WC gives BaPdSnSi2 (space group I4mm) (+3% shear strain between [001] and [110]) a density of states within about 0.2 eV of the Fermi level of 0.366 states/eV per atom.
r2SCAN gives YPd$_{6}$Al (space group P4/mmm) a formation energy of -0.75 eV per atom.
r2SCAN predicts that ceria (cerium(IV) oxide) (space group Fm$\bar{3}$m) (under biaxial strain of -2.4% in the (001) plane) has an energy relative to the unstrained cell of 21.53 meV/atom and a mean in-plane stress, positive in tension of -10.45 GPa.
HLE17 gives Ba$_{2}$CoZnO$_{2}$Se$_{2}$ (space group P3m1) (remark: not the ground state) a largest spin moment on one atom of 2.449 μB.
HLE17 gives Mg6SSe5 (space group C2/m) (remark: doubtful) an electron effective mass of 0.33 electron masses.
HSE03 gives AlB$_{2}$P$_{3}$ (space group P3m1) (at 5 gigapascals) a calculated band gap of 0.00 eV.
vdW-DF gives Zn5SnSi (space group P4/mmm) a volume of 18.7 Å³ per atom.
B1WC predicts that zinc-blende ZnS (space group F$\bar{4}$3m) has a calculated band gap of 3.18 eV. Measurements on it find a band gap of 3.54 eV (zincblende, 300 K, direct).
PBEsol predicts that antipolar orthorhombic zirconium oxide (remark: without LO-TO splitting) has a highest zone-center phonon of 773 cm⁻¹. When ZrO2 (monoclinic, P21/c) is measured, the highest zone-centre phonon is 753 cm⁻¹ (powder, Raman spectroscopy).
HSE06 gives MgIr2Ga (space group P4/mmm) (-0.75% biaxial strain in the (100) plane) a density of states within about 0.2 eV of the Fermi level of 0.205 states/eV per atom, a mean Fermi velocity of 11.31 10⁵ m/s, an energy relative to the unstrained cell of 2.104 meV/atom and a mean in-plane stress, positive in tension of -3.249 GPa.
DD-RSH-CAM gives TlInSeCl$_{6}$ (space group I$\bar{4}$) (uniaxially strained by -2.4% along [001]) a calculated band gap of 3.44 eV.
HSE06 predicts that BaTa$_{2}$F$_{6}$ (space group P$\bar{3}$1m) has a formation energy of -2.74 eV per atom.
r2SCAN predicts that V$_{4}$N$_{2}$PAs (space group P$\bar{6}$m2) has a volume of 11.3 Å³ per atom.
PBEsol gives Zr$_{2}$AuAg (space group I4/mmm) a volume of 18.9 Å³ per atom.
PBEsol predicts that MgCd$_{3}$SeTe$_{3}$ (space group Pm) has a bulk modulus of 42 GPa.
PET-MAD-S 1.6 (machine-learned potential) gives ZrVC (space group Cmmm) a volume of 13.9 Å³ per atom.
PBEsol predicts that MgZnGe2O6 (space group C2/c) has a shear modulus (Hill average) of 53.92 GPa, a Young's modulus (Hill average) of 137.8 GPa, a highest zone-centre vibration of the computed cell of 814.6 cm⁻¹, an energy of mixing from MgGeO3 and ZnGeO3 in the C2/c structure of -2.173 meV/atom, a Poisson's ratio (Hill average) of 0.277 and a longitudinal speed of sound in a polycrystal of 5.943 km/s.
PBEsol gives CaTi$_{2}$Ir$_{2}$ (space group I4/mmm) (at 7.5 gigapascals) a volume of 18.1 Å³ per atom.
HSE06 predicts that Pb$_{3}$MgS$_{3}$Se (space group R3m) has a volume of 24.9 Å³ per atom.
r2SCAN predicts that SrPbHf$_{2}$O$_{6}$ (space group Imm2) (uniaxially strained by +1% along [001]) has a lattice constant a of 5.787 Å, a lattice constant b of 8.124 Å, a lattice constant c of 5.898 Å, a density of 8.957 g/cm³, a mean distance to the nearest neighbour of 2.171 Å and a shortest distance from Pb to its first shell of neighbours of 2.583 Å.
ωB97X predicts that B$_{2}$NAs (space group P$\bar{4}$m2) (at 2.5 gigapascals) has a calculated band gap of 5.59 eV.
PBEsol predicts that CaAlF6 (space group Fm-3m) (-0.75% uniaxial strain along [111]) (remark: without LO-TO splitting) has a highest zone-center phonon of 582 cm⁻¹.
r2SCAN predicts that Ga2SiS (space group I-42d) (remark: without LO-TO splitting) has a highest zone-center phonon of 412 cm⁻¹.
r2SCAN gives SrPd2As2 (space group I4/mmm) a lattice constant a of 4.395 Å, a lattice constant c of 10.32 Å, a density of 7.502 g/cm³ and a mean distance to the nearest neighbour of 2.716 Å. Measurements on it find a = 4.376, c = 10.167 Å (ThCr2Si2-type, collapsed tetragonal, powder XRD).
PET-OMAD-S (machine-learned potential) gives HgZn$_{5}$S$_{4}$Te$_{2}$ (space group R3) a volume of 22.9 Å³ per atom.
r2SCAN gives Fe$_{3}$NiB$_{2}$ (space group Fmm2) a volume of 9.0 Å³ per atom.
PBEsol predicts that SnPbAuCl$_{7}$ (space group P1) has a bulk modulus of 14 GPa.
r2SCAN predicts that Cu$_{3}$Ag (space group I4/mmm) has a lowest optical phonon at the zone centre (negative if imaginary) of 120.2 cm⁻¹, a resistivity from phonons at 300 K (in the basal plane) of 2.184 μΩ cm, a resistivity from phonons at 300 K (along c) of 2.087 μΩ cm, an electron-phonon coupling constant λ of 0.153 and an electrons' mean free path at 300 K of 35.39 nm.
rev-vdW-DF2 predicts that Ti$_{2}$WZn (space group Fm$\bar{3}$m) (remark: doubtful: it includes the strain energy of another functional's geometry) has a formation energy of -0.07 eV per atom.
MACE-MPA-0 (machine-learned potential) gives Cd$_{3}$ZnTeS$_{3}$ (space group Pmm2) a shear modulus (Hill average) of 16.12 GPa, a Young's modulus (Hill average) of 43.50 GPa, a highest zone-centre vibration of the computed cell of 255.9 cm⁻¹, an energy of mixing from Cd3ZnS4 and Cd3ZnTe4 in the Pmm2 structure of 23.55 meV/atom, a Poisson's ratio (Hill average) of 0.349 and a longitudinal speed of sound in a polycrystal of 3.798 km/s.
BEEF-vdW gives beta-arsenic(III) telluride (space group R$\bar{3}$m) (under biaxial strain of -0.8% in the (0001) plane) (remark: without LO-TO splitting) a highest zone-center phonon of 196 cm⁻¹. In experiments on unstrained As2Te3 (R-3m), the highest zone-centre phonon is 198.3 cm⁻¹ (powder, 295 K, Raman scattering).
HSE06 predicts that MgZrRuCu (space group P4mm) (remark: doubtful) has a density of states within about 0.2 eV of the Fermi level of 0.501 states/eV per atom and a mean Fermi velocity of 4.332 10⁵ m/s.